SevenNet-l3i5 (machine-learned potential) gives Cu₂CdSiO₄ (P3̄m1) a formation enthalpy of -0.84 eV per atom.

rVV10 predicts that PbP (C2/m) has a theoretical density of 7.090 g/cm³, a nearest-neighbor distance averaged over all atoms of 2.540 Å, an a-axis lattice constant of 16.32 Å, a length of lattice vector b of 3.301 Å, a unit cell dimension c of 13.17 Å and an angle between the a and c axes of the conventional cell of 109.4 deg.

PBEsol gives InAlGa2O6 (Cm) (+3.6% uniaxial strain along [100], other dimensions held) an E_strained − E_unstrained of 8.047 meV atom⁻¹ and an axial stress under uniaxial loading (tensile positive) of 6.514 GPa.

PBEsol gives TiHfGe₂Si₂ (C2) (keeping the TiTaGe₂Si₂ lattice) a density of states within about 0.2 eV of the Fermi energy of 0.328 states/eV per atom.

rSCAN gives BN (P6₃/mmc) (NiAs-type starting geometry) (remark: doubtful: it includes the strain energy of another functional's geometry) a relative energy vs. the P63/mmc polymorph of 1936 meV atom⁻¹.

rigid-ion Morse (force field) predicts that argutite (GeO₂) (-2.4% [001] uniaxial strain) has a volume per atom of 9.3 Å3/atom. Experiment gives unstrained GeO2 (P42/mnm) a volume of 9.22 Å³/atom (diffraction).

PBE gives NaScFe₂O₄ (P4/mmm) a theoretical bandgap of 0.00 eV.

PBEsol gives Li₂MnF₅ (C2/c) (+2% [010] uniaxial strain) (remark: not the ground state) a volume per atom of 10.6 Å3/atom. Experimentally, unstrained Li2MnF5 (C2/c) has a volume of 10.62 Å³/atom (diffraction).

PBEsol predicts that Sr₂GaMnO₅F (Pmmm) (+1.5% shear, axes [100] and [001]) (remark: not the ground state) has a nearest-neighbor distance averaged over all atoms of 2.042 Å, a shortest Sr–neighbor distance in the first coordination shell of 2.607 Å and a longest Sr–X distance (X = first-shell neighbor) of 2.806 Å.

PBE gives YSc2Ga2N5 (R-3m) a theoretical bandgap of 1.00 eV.

PET-OMat-S (machine-learned potential) predicts that CsCl-type LiHg (-1.5% [110] uniaxial strain) (remark: without LO-TO splitting) has a top zone-centre optical mode of 258 1/cm.

r²SCAN predicts that W5MoN6 (Imm2) (+4.5% biaxial strain in the (001) plane, other dimensions held) has a density of states within about 0.4 eV of the Fermi energy of 0.371 states/eV per atom, an E_strained − E_unstrained of 95.50 meV atom⁻¹ and an average of the two in-plane principal stresses (tension taken as positive) of 27.68 GPa.

r²SCAN predicts that LiAuSb (F-43m) has an a-axis lattice constant of 6.370 Å, a theoretical density of 8.368 g/cm³ and a nearest-neighbor distance averaged over all atoms of 2.758 Å. In the lab, it shows a = 6.328 Å (ordered ternary Zintl phase, fcc).

MACE-MPA-0 (machine-learned potential) predicts that SnMoSe4 (P2/m) (remark: doubtful: it includes the strain energy of another functional's geometry) has a formation enthalpy of -0.30 eV per atom.

r2SCAN+rVV10 gives Pt₃Se₄Te₂ (P3̄m1) (P3̄m1-ordered, unlike-pair fraction 67%) a density of states within about 0.2 eV of the Fermi energy of 0.320 states/eV per atom.

LDA gives CdF₂ (P3₁21) a direction-averaged hole mass mh (harmonic mean) of 1.642 m_e.

MACE-MPA-0+D3(BJ) (machine-learned potential) gives Ba2YbSbO6 (Fm-3m) a volume per atom of 15.3 Å3/atom. As measured, it has a volume of 14.65 Å³/atom (diffraction).

LDA predicts that Co2Ni2GeSi3 (Pm) (remark: doubtful: it includes the strain energy of another functional's geometry) has a formation enthalpy of -0.55 eV per atom.

TPSS predicts that hcp Ag (P6₃/mmc) (hcp (A3) input geometry) has a density of states within about 0.2 eV of the Fermi energy of 0.283 states/eV per atom and a ⟨vF⟩ of 12.98 10⁵ m/s.

PBE+D3(BJ) predicts that Mg₁₀AlBi (C2) has a formation enthalpy of -0.01 eV per atom.

HSE06 gives a sheet of MoS2 an electron affinity χ of 4.25 eV.

r²SCAN predicts that HfZr₂TiO₈ (Cmm2) (-1.5% isotropic strain within the (001) plane) has a longest O–X distance (X = first-shell neighbor) of 2.117 Å and an out-of-plane strain ε⊥ for the (001) orientation of 1.027 %.

PBE+D3(BJ) gives a sheet of VMo3SeTe7 a density of states within about 0.2 eV of the Fermi energy of 0.361 states/eV per atom.

HSE06@PBE predicts that In2GaAlN4 (I-4) (+3% shear strain between [100] and [001]) has a theoretical minimum direct band gap of 1.966 eV.

PBEsol gives Ti₃VO₆ (R3) an a-axis lattice constant of 4.997 Å, a unit cell dimension c of 13.95 Å, a theoretical density of 4.797 g/cm³ and a nearest-neighbor distance averaged over all atoms of 1.975 Å.

SevenNet-0 (machine-learned potential) gives WSn₂ (P6₂22) a volume per atom of 20.0 Å3/atom.

PBEsol predicts that PbSn₂SSe₂ (P3̄m1) has an a-axis lattice constant of 4.182 Å, a unit cell dimension c of 10.25 Å, a theoretical density of 6.785 g/cm³, a nearest-neighbor distance averaged over all atoms of 2.935 Å, a shortest Pb–neighbor distance in the first coordination shell of 3.033 Å and a longest Pb–X distance (X = first-shell neighbor) of 3.033 Å.

LDA predicts that FeB-type MnB (at 1.5 gigapascals) has a density of states within about 0.2 eV of the Fermi energy of 0.472 states/eV per atom, a spin polarisation of the electronic states near the Fermi level of 31.41 % and a largest on-site spin moment of 1.968 μ_B.

revPBE gives IrNiGe₂ (Pmn2₁) a density of states within about 0.2 eV of the Fermi energy of 0.187 states/eV per atom.

LDA gives LaNi2Ge2 (I4/mmm) (+1% uniaxial strain along [001], other dimensions held) a theoretical bandgap of 0.00 eV. In experiments on unstrained LaNi2Ge2 (I4/mmm), the band gap is 0 eV (a metal, no gap).

PBE gives HfZrSiGeO8 (I-4m2) (remark: doubtful: it includes the strain energy of another functional's geometry) a formation enthalpy of -2.79 eV per atom.

WC gives TiZn₂ (P6₃/mmc) (keeping the TiMn₂ lattice) (remark: doubtful) a net magnetic moment μ of 0.36 μB per atom.